{"compound": "B1 YN", "system": "+0.8% biaxial strain in the (110) plane", "method": "r2SCAN", "atomic volume [A^3/atom]": 14.9, "expt.": "unstrained YN (Fm-3m): volume 14.65 Å³/atom (diffraction)"}
{"compound": "ordered Sc2Ta0.5Nb0.5Co3", "space_group": "No. 139", "method": "SevenNet-0 (machine-learned potential)", "atomic volume [A^3/atom]": 15.0}
{"compound": "Ni3S", "space_group": "No. 12", "method": "PBEsol", "atomic volume [A^3/atom]": 11.4}
{"compound": "MnFeCo4Ga2", "space_group": "No. 160", "system": "R3m order with 75% unlike pairs", "method": "r2SCAN", "atomic volume [A^3/atom]": 11.5}
{"compound": "beta-In2Se3", "method": "rev-vdW-DF2", "atomic volume [A^3/atom]": 25.5, "expt.": "volume 27.85 Å³/atom (diffraction)"}
{"compound": "Hg2ZnTe3", "space_group": "No. 164", "method": "PET-OMAD-S (machine-learned potential)", "atomic volume [A^3/atom]": 25.6}
{"compound": "Hf2NiAl3", "space_group": "R-3m", "method": "TM", "atomic volume [A^3/atom]": 15.9}
{"compound": "Pt4NiAg", "space_group": "No. 123", "system": "spins alternating (100) planes", "method": "PBEsol", "atomic volume [A^3/atom]": 14.5}
{"compound": "ordered Al0.8In0.2P0.4Sb0.6", "space_group": "No. 44", "system": "+0.75% uniaxial strain along [001]", "method": "r2SCAN", "atomic volume [A^3/atom]": 26.6}
{"compound": "Ba3Zn2Ge2", "space_group": "Immm", "method": "HSE06", "atomic volume [A^3/atom]": 31.5}
{"compound": "NbS3-I", "system": "+0.8% biaxial strain in the (001) plane", "method": "rev-vdW-DF2", "atomic volume [A^3/atom]": 19.2}
{"compound": "ScSnF5", "space_group": "No. 71", "method": "r2SCAN", "atomic volume [A^3/atom]": 17.3}
{"compound": "Si2CN4", "space_group": "No. 41", "method": "PET-OMat-S (machine-learned potential)", "atomic volume [A^3/atom]": 13.5}
{"compound": "Ge2MnTe4", "space_group": "R-3m", "system": "+1% biaxial strain in the (0001) plane", "method": "rev-vdW-DF2", "atomic volume [A^3/atom]": 27.3}
{"compound": "Ti3Mo4", "space_group": "No. 139", "system": "-1.6% biaxial strain in the (001) plane", "method": "r2SCAN", "atomic volume [A^3/atom]": 15.7}
{"compound": "hexagonal close-packed Al", "method": "TPSS", "atomic volume [A^3/atom]": 16.2, "expt.": "Al (Fm-3m): volume 16.60 Å³/atom (diffraction)"}
{"compound": "InAlNSb", "space_group": "No. 156", "method": "SevenNet-0 (machine-learned potential)", "atomic volume [A^3/atom]": 19.9}
{"compound": "ordered Ga0.8Al0.2P0.4As0.6", "space_group": "No. 44", "method": "r2SCAN+rVV10", "atomic volume [A^3/atom]": 21.6}
{"compound": "Ta6MoW4Cu", "space_group": "Imm2", "method": "EAM (force field)", "atomic volume [A^3/atom]": 16.6}
{"compound": "Ni2Mo2AgCu3", "space_group": "P4mm", "method": "SG4", "atomic volume [A^3/atom]": 12.8}
{"compound": "Co2HfGe2", "space_group": "No. 139", "method": "rVV10", "atomic volume [A^3/atom]": 14.9}
{"compound": "SrMgAuSi2", "space_group": "I-4m2", "method": "MACE-MPA-0 (machine-learned potential)", "atomic volume [A^3/atom]": 20.8}
{"compound": "Ga5N2P2As", "space_group": "No. 20", "method": "PET-OMat-S+D3(BJ) (machine-learned potential)", "atomic volume [A^3/atom]": 16.7}
{"compound": "alpha-N", "space_group": "No. 205", "system": "at 0.5 GPa", "method": "rev-vdW-DF2", "remark": "doubtful: the pseudopotential, basis or grid may have caused an error", "atomic volume [A^3/atom]": 19.0}